Simulation summary

| crystal | space group | case | expt. | theory | result |
|---|---|---|---|---|---|
| Y4Sb3Se | R-3m | - | - | r2SCAN meta-GGA | shear modulus 42 GPa; Young's modulus 105 GPa |
| Pt6NiFe | P4/mmm | - | - | r2SCAN meta-GGA | formation energy -0.2 eV per atom |
| BeCd2O3 | Cmc21 | - | - | r2SCANh | magnetic moment 0.0 μB per atom |
| Mg7Tl5 | Cmmm | (100) surface | - | r2SCAN meta-GGA | work function 3.7 eV |
| orthorhombic ZnSb | Pbca | - | - | HSE06 hybrid DFT | computed least direct gap 1.00 eV |
| BeO | P42/mnm | - | BeO (wurtzite, P63mc): band gap 10.6 eV | HSE06 hybrid DFT | computed band gap 9.1 eV |
| Ru2B3 | P63/mmc | dilute Sn solute | - | r2SCAN meta-GGA | heat of solution of Sn 5.16 eV; heat of solution of Sn at saturation 5.25 eV; change of volume by one atom of Sn 18.4 Å³; binding energy of Sn with a vacancy 0.36 eV |
| Sc2LiO | R-3m | (0001) surface plane | - | r2SCAN meta-GGA | surface energy 0.8 J/m² |
| K4U3O10 | I4/mmm | - | - | r2SCAN meta-GGA | swelling on filling with Li 8.0 %; mean voltage on filling with Li 1.15 V; mean binding energy of Li in the voids 1.15 eV; Li atoms taken up per formula unit 1; energy above rivals once filled with Li 33 meV per atom |
| ZnHf4N2 | R-3m | - | - | r2SCAN meta-GGA | density 12.41 g/cm³; energy above competing phases 61 meV/atom; cohesive energy 6.40 eV/atom; states at Fermi level 0.45 per eV per atom |
| Ta12Bi3SbO36 | Cm | - | - | r2SCANh | volume 13 Å³ per atom |
| Ba8Ca8Mo7SeF56 | P1 | - | - | r2SCAN+U | computed band gap with spin-orbit coupling 1.58 eV |
| RuHg3Mg8S12 | P1 | - | - | HSEsol | computed band gap 1.8 eV |
| bcc W | - | - | volume 15.85 Å³/atom (298 K, diffraction) | r2SCAN meta-GGA | volume 16 Å³ per atom |
| Ag3BiSe3 | P-31m | - | - | r2SCAN+rVV10 | magnetic moment 0.0 μB per atom |
| Zn2NCl | Pna21 | - | band gap 3.21 eV | r2SCAN+rVV10 | computed band gap 2.5 eV |
| AgCdAlTe3 | Cm | (010) surface | - | HSE06, as a correction to r2SCAN+rVV10 | ionisation energy by HSE06 5.23 eV; electron affinity by HSE06 3.78 eV |
| Bi4K5 | C2/m | (001) surface plane | - | r2SCAN+rVV10 | surface energy 0.3 J/m² |
| Be2Ta5As | I4/mcm | (001) surface plane | - | r2SCAN meta-GGA | surface energy 2.2 J/m² |
| ZrTc2 | P63/mmc | - | - | DFT (PBEsol) | formation energy -0.3 eV per atom |
| SnIrU | P-62m | - | - | r2SCAN+rVV10 | magnetic moment 0.0 μB per atom |
| In4Ru2Gd3 | P-6 | - | - | r2SCAN meta-GGA | volume 23 Å³ per atom |
| ordered Zr0.75Ti0.25C | Cmmm | - | - | r2SCAN meta-GGA | volume 12 Å³ per atom |
| TiZr2O6 | P42/mnm | point defect Sc_{Zr} | - | the study of a defect (r2SCAN, against HSE06's band edges, with one trapped carrier's self-interaction removed) | defect's formation energy in mid-gap, under the growth that favours it -0.15 eV |